{"formula": "NaCa2HgF8", "sg": "Pmmm", "xc": "DFT-HSE06", "computed band gap [eV]": 1.3}
{"formula": "MoO6Ta2", "sg": "P-31m, no. 162", "xc": "DFT-HSE06", "computed band gap [eV]": 0.9}
{"formula": "C12H8N2O4S2", "sg": "C2/c, no. 15", "xc": "DFT-HSE06", "computed band gap [eV]": 3.1}
{"formula": "GeKSe4Sm", "sg": "P2_1, no. 4", "experiment": "band gap = 2.2 eV", "xc": "GW (G0W0@r2SCAN)", "remark": "4f levels left out", "computed band gap [eV]": 3.2}
{"formula": "Fr2MoBr6", "sg": "Fm-3m", "xc": "DFT-HSE06", "computed band gap [eV]": 1.3}
{"formula": "C2H3MnN9O", "sg": "P2_1/c, no. 14", "xc": "DFT-HSE06", "computed band gap [eV]": 4.5}
{"formula": "CCl2OPt", "sg": "P4_2/m, no. 84", "xc": "DFT-HSE06", "computed band gap [eV]": 2.8}
{"formula": "GeNb3Te6", "sg": "Pnma", "xc": "DFT-HSE06", "computed band gap [eV]": 0.0}